DFT results

La2BiInO6 in P-6m2 was studied in RPBE, where its volume equals 18 Å³ per atom.
Al3 Ga2 In1 N6 in Pm, monoclinic was studied in PBEsol, where its volume equals 12 Å³ per atom.
Within PBEsol, Ni2In-type Rb2S in P63/mmc is found to have a volume of 32 Å³ per atom. In the lab, Rb2S (Fm-3m) shows a volume of 37.31 Å³/atom (diffraction).
Al1 As1 In2 P2 in P3m1, trigonal was studied in r2SCAN, where its volume equals 25 Å³ per atom.
Within PBEsol, Mg1 O2 Zn1 in P3m1, trigonal (at a pressure of 8 GPa) is found to have a volume of 11 Å³ per atom.
Within PET-OMat-S (machine-learned potential), orthorhombic perovskite potassium niobate is found to have a volume of 14 Å³ per atom. In the lab, it shows a volume of 12.94 Å³/atom (diffraction).
Al1 As1 Ga1 Sb1 in Pmm2, orthorhombic was studied in PBEsol, where its volume equals 26 Å³ per atom.
Within PBEsol, Hf1 O6 Pb2 Zr1 in P4mm, tetragonal (biaxial ε_∥ = +2%, (100) plane) is found to have a volume of 15 Å³ per atom.
M'-yttrium tantalate in P2/c, monoclinic (initial space group Pc) was studied in PBEsol, where its volume equals 12 Å³ per atom. Experimentally, YTaO4 (P2/c) has a volume of 12.21 Å³/atom (diffraction).
Sn2Ge3SiN8 in Pm (-1% biaxial strain in the (001) plane) was studied in PBE, where its volume equals 13 Å³ per atom.
Cu2ClBr in P3m1 (+1.6% biaxial strain in the (0001) plane) was studied in PET-MAD-S 1.6 (machine-learned potential), where its volume equals 21 Å³ per atom.
Within PBE, Ag1 S2 Y1 in R3̄m, rhombohedral is found to have a volume of 22 Å³ per atom.